First-principles data

Crystal; Symmetry; System; Method; Remark; Result; measured
Co5Ni3; I-4m2, #119; -; rev-vdW-DF2; -; net spin moment 1.2 Bohr magnetons per atom; -
cubic perovskite BaRuO3; -; -; RPA@r2SCAN; -; formation energy -1.9 eV per atom; -
CdHg3S4; P-43m, #215; +3% equibiaxial strain in (110); TM; -; "E_strained − E_unstrained 9.066 meV atom⁻¹; average of the two in-plane principal stresses (tension taken as positive) 2.044 GPa"; -
C16H11BrO; P21/c; -; mTASK; -; calculated VBM–CBM gap 2.5 eV; -
WCo5; Cmmm, #65; (001)-plane biaxial strain: +2.4%, cell clamped out of plane; r2SCAN; -; net spin moment 1.0 Bohr magnetons per atom; -
Ti2PSb; P6_3/mmc, #194; -; LAK; -; calculated VBM–CBM gap 0.0 eV; -
Pb5SnSe6; P-3m1, #164; (11-20)-plane biaxial strain: +3%, cell clamped out of plane; SevenNet-0 (machine-learned potential); -; "E_strained − E_unstrained 14.63 meV atom⁻¹; average of the two in-plane principal stresses (tension taken as positive) 2.481 GPa"; -
TiSnPt2S8; C2/m; -0.8% uniaxial strain along [001]; r2SCAN; -; "first-shell Pt bond distance (max.) 2.409 Å; mean ε_trans 0.184 %"; -
TiCrIrZn; F-43m, #216; ε = -3% along [001], all other strain components zero; r2SCAN-L; -; net spin moment 0.7 Bohr magnetons per atom; -
Au2Al2SeS3; C2, #5; constrained to the Ag2Al2SeS3 lattice; PBEsol; doubtful; calculated smallest direct gap 1.849 eV; -
Co5Cu; P2/m, #10; -1.5% equibiaxial strain in (010); PBEsol; -; calculated VBM–CBM gap 0.0 eV; -
Co4Pd3Cu; Immm, #71; -; EAM (force field); -; volume per atom 13 Å³/atom; -
C2CdN2Se2; C2/m, #12; under 0.5 GPa pressure; r2SCAN+D3(BJ); -; "a-axis lattice constant 12.32 Å; lattice constant b 3.808 Å; lattice parameter c 5.791 Å; ρ 3.944 g cm⁻³; average nearest-neighbor distance ⟨dNN⟩ 1.577 Å; ⟨dNN⟩ (Cd site, 4-fold coordination) 2.748 Å"; -
Rb2Ga2PbSn; P4mm; -; r2SCAN+D3(BJ); doubtful; electronic density of states near the Fermi level (within about 0.2 eV) 0.375 states/eV per atom; -
NiPt6In; P4/mmm, #123; -; r2SCAN; -; volume per atom 15 Å³/atom; -
Sr3Al2O6; I4/mmm, #139; -; LAK; -; direction-averaged hole mass mh (harmonic mean) 1.106 m0; -
LaPS; Pnma, #62; uniaxially strained by +1.5% along [100]; HSE06; -; calculated VBM–CBM gap 0.8 eV; -
Mn6GaGe; P4/mmm; -1% biaxial strain in the (100) plane; r2SCAN; -; volume per atom 13 Å³/atom; -
Sn6GeSi3; R3m, #160; -1.5% equibiaxial strain in (0001); r2SCAN; -; "a-axis lattice constant 4.274 Å; lattice parameter c 53.95 Å; ρ 5.074 g cm⁻³; average nearest-neighbor distance ⟨dNN⟩ 2.597 Å; shortest bond length from Si to its first coordination sphere 2.406 Å; first-shell Si bond distance (max.) 2.617 Å"; -
RbSc2TlSe4; P-6m2, #187; -; WC; -; direction-averaged hole mass mh (harmonic mean) 0.512 m0; -
In3P2As; P-4m2, #115; ordered, space group P-4m2, 22% unlike pairs; r2SCAN; -; ΔE relative to the P-4m2 ordered structure (44% unlike pairs) -0.486 meV atom⁻¹; -
YAlCO; R-3m; -0.8% uniaxial strain along [11-20]; r2SCAN; -; "lattice parameter c 31.03 Å; ρ 4.495 g cm⁻³; average nearest-neighbor distance ⟨dNN⟩ 2.034 Å; shortest bond length from O to its first coordination sphere 1.817 Å; first-shell O bond distance (max.) 1.817 Å; mean ε_trans 0.177 %"; -
IrAuS4; P2/m, #10; +1.5% equibiaxial strain in (001); r2SCAN; doubtful; conduction-band effective mass 0.50 m0; -
PbSnO3; P4/mbm, #127; -; HSE06; -; "calculated smallest direct gap 3.808 eV; median of the optical transition energies 7.813 eV"; PbSnO3 (Fd-3m): band gap = 2.8 eV (powder, UV-vis diffuse reflectance)
Cs3AlF6; I4/mmm, #139; -; PET-MAD-S 1.6 (machine-learned potential); -; formation energy -3.4 eV per atom; -
MoAu7; P-6m2; -; WC; -; electronic density of states near the Fermi level (within about 0.2 eV) 0.639 states/eV per atom; -
ZnBi2; P-3m1, #164; -; PBEsol+D3; doubtful; electronic density of states near the Fermi level (within about 0.2 eV) 0.423 states/eV per atom; -
Ta2Ti2WRu3; P4mm; -; SevenNet-0 (machine-learned potential); -; formation energy -0.5 eV per atom; -
C5H6N2O5; P-1, #2; -; evGW@r2SCAN; -; calculated smallest direct gap 6.045 eV; -
PbHgSnS3; P3m1, #156; -; r2SCAN; -; volume per atom 24 Å³/atom; -
Fe6GaSn; P4/mmm; -; PBEsol; -; volume per atom 12 Å³/atom; -
Nb2Mn3Co; R-3m, #166; -; OFR2; -; electronic density of states near the Fermi level (within about 0.2 eV) 1.063 states/eV per atom; -